How well do first-principles methods describe Nd2W2O7(TeO3)2 (P-1)?

### Volume
| source | value | notes |
|---|---|---|
| expt. | 13.75 Å³/atom | 293 K, diffraction |
| r2SCAN meta-GGA | 13.97 Å³/atom | calculated |